Within r²SCAN, La2Ir5B4 [No. 69] is found to have a calculated electronic band gap of 0.00 eV.
Within GGA-PBE, MnSn [No. 194] is found to have a calculated electronic band gap of 0.00 eV.
silicon(IV) oxide [No. 140] was studied in HSE, where its calculated electronic band gap equals 6.83 eV. Experimentally, SiO2 (phase not stated) has a band gap of 9.0 eV (indirect).
Within r2SCAN+U, CuCoF6 [C2/m] is found to have a density of 4.05 g/cm³.
Within r²SCAN, Hf2GeSiSe2 [P4/nmm] is found to have a bulk modulus K of 114 GPa.
Al3B2P5O20 [No. 1] was studied in r²SCAN, where its volume per atom equals 12.9 Å³/atom.
LiLuOF2 [No. 57] was studied in GGA-PBEsol, where its density equals 6.83 g/cm³.
Within HSE, SrGe2Br4 [No. 164] is found to have a calculated minimum direct band gap of 0.24 eV.
NaCuMnTe2 [No. 156] was studied in r2SCAN+rVV10, where its maximum local moment m_max equals 4.19 Bohr magnetons, its net magnetization equals 0.00 T and its energy of the lowest non-ferromagnetic order relative to the ferromagnetic state equals -86 meV per magnetic atom.
Within r2SCAN+U, NiCoMnF6 [No. 149] is found to have a ΔH_f of -2.50 eV per atom.
Within r²SCAN, Ni3HgGeS2 [No. 166] is found to have a density of 7.76 g/cm³, an energy above the lowest-energy combination of other phases of 108 meV atom⁻¹, an E_coh per atom of 3.70 eV per atom and a DOS(E_F) of 0.26 per eV per atom.
Within r2SCAN+U, AgCoF3 [No. 65] is found to have a volume per atom of 12.3 Å³/atom.
Within GGA-PBE, MgBe2N2 [No. 70] is found to have a calculated minimum direct band gap of 2.98 eV.
Within r²SCAN, argentic oxide [No. 14] is found to have an energy required to liberate one O2 molecule of 0.36 eV per molecule and a mass of O2 liberated in step 1 per unit mass of starting material of 6.5 %.
Ba3GaGeH5 [No. 160] was studied in HSE, where its calculated minimum direct band gap equals 1.18 eV.
bismuthyl fluoride [No. 37] was studied in HSE, where its volume per atom equals 31.2 Å³/atom. When BiOF (P4/nmm) is measured, the volume is 14.57 Å³/atom (diffraction).
PbZrF8 [Pc] was studied in PET-MAD, harmonic (on a structure that the potential relaxed and DFT didn't), where its lowest Γ-point optical phonon frequency from a machine-learned potential (negative if imaginary) equals 83 cm-1, its highest Γ-point phonon frequency without LO-TO splitting (machine-learning potential) equals 620 cm-1, its lowest phonon frequency at cell-doubling wavevectors from a machine-learning potential (negative if imaginary) equals 31 cm-1, its imaginary soft-mode frequency from an ML potential (most negative value, 0 if none) equals 0 cm-1, its MLIP maximum phonon frequency equals 629 cm-1 and its mean phonon frequency ⟨ω⟩ (MLIP) equals 281 cm-1.
Li2Co2(PO4)(P2O7) [No. 1] was studied in r²SCAN, where its volume per atom equals 12.3 Å³/atom.
NaSrGa2Sn2 [P63/mmc] (no spin) was studied in r²SCAN, where its density equals 5.07 g/cm³, its E_coh per atom equals 2.92 eV per atom and its DOS(E_F) equals 0.23 per eV per atom.
Within r²SCAN, Cs3OH(OH)2·2H2O [No. 38] is found to have a calculated electronic band gap of 0.16 eV.
Na2Cd2O3 [No. 109] was studied in GGA-PBE, where its volume per atom equals 16.0 Å³/atom.
Within r²SCAN, Hf3Os2Ir [No. 164] is found to have a G of 40 GPa and an E-modulus of 113 GPa.
Li2VO3Cl [C2/m] was studied in r2SCAN+rVV10, where its volume per atom equals 13.6 Å³/atom.
Within PBE0, Rb7Mn8F23 [No. 38] is found to have a ΔH_f of -2.92 eV per atom.